Computed values

tetragonal CeCr₂Si₂C (P4/mmm, #123) by DFT (PBE) -> volume 13.9 Å³/atom; vs experiment: volume 14.20 Å³/atom (diffraction)